Formula & Space group & Case & observed & Theory & Remark & Highest zone-center phonon [cm⁻¹] \\
\hline
rhombohedral Sb & R-3m & +2% biaxial strain in the (0001) plane, other dimensions held & unstrained Sb (A7 (Sb-I), R-3m): highest zone-centre phonon = 149.8 cm⁻¹ (300 K, Raman spectroscopy) & DFT-PBE & without LO-TO splitting & 141 \\
monoclinic GeC₃O₈ & C2, No. 5 & - & - & MACE-MPA-0+D3(BJ) (machine-learned potential) & without LO-TO splitting & 1151 \\
tetragonal WSi₂ & P4/mmm, No. 123 & - & WSi2 (I4/mmm): highest zone-centre phonon = 450 cm⁻¹ (film, Raman scattering) & DFT-r2SCAN & without LO-TO splitting & 484 \\
orthorhombic AuInF₄ & Cmmm, No. 65 & - & - & PET-MAD-S 1.6+D3(BJ) (machine-learned potential) & without LO-TO splitting & 528 \\